First-principles data

* Ba5SbP2 (space group Fmmm), Te substituting for P, 1 in 8: r²SCAN cell length a 12.68 Å, lattice parameter b 12.66 Å, c 15.45 Å, avg. dopant–NN distance (8 neighbors) 3.509 Å, volume change per atom 1.769 %
* Hf3Pd4 (space group R-3, #148): r²SCAN cell length a 12.41 Å, c 5.548 Å
* HgZn5Se2Te4 (space group P3): r²SCAN cell length a 7.378 Å, c 7.027 Å
* monoclinic InVO4 (space group C2/m, #12): HSE06 cell length a 10.29 Å, lattice parameter b 9.426 Å, c 7.042 Å [experiment: a = 10.271, b = 9.403, c = 7.038 Å (powder X-ray diffraction, on the paper's own axes)]
* MgCu2F8 (space group I422, #97): HSE06 cell length a 5.223 Å, c 9.540 Å
* SrPdTe (space group I4_1md, #109): HSE06 cell length a 4.482 Å, c 16.26 Å, ρ 6.539 g/cm3, nearest-neighbor distance averaged over all atoms 2.905 Å, separation of the closest pair of atoms 2.650 Å
* Ba5Al6 (space group P-6m2): r²SCAN cell length a 6.072 Å, c 11.28 Å
* Cs2BiF6 (space group P-3m1, #164): r²SCAN cell length a 6.505 Å, c 5.019 Å
* Pd2AgSn4 (space group R-3m, #166), Sn-site Ga (10-fold site), 1 out of 16: r²SCAN cell length a 4.361 Å, c 27.75 Å, avg. dopant–NN distance (10 neighbors) 2.973 Å, volume change per atom -1.425 %
* ZrVCu2Ge4 (space group P4mm, #99), Ge-site Ga (next to 4 Cu and 4 V), 1 out of 16: r²SCAN cell length a 3.696 Å, c 8.902 Å, avg. dopant–NN distance (8 neighbors) 2.599 Å, volume change per atom -0.095 %
* Cd4Zn2STe5 (space group P1), Al substituting for Zn (site 1 of 2), 1 in 6: r²SCAN cell length a 4.471 Å, lattice parameter b 8.906 Å, c 9.999 Å, avg. dopant–NN distance (4 neighbors) 2.677 Å, volume change per atom 1.181 %
* AuAg3 (space group Pnma, #62), Au-site Ga, 1 out of 8: r²SCAN cell length a 5.013 Å, lattice parameter b 9.505 Å, c 5.805 Å, avg. dopant–NN distance (12 neighbors) 2.882 Å, volume change per atom -0.331 %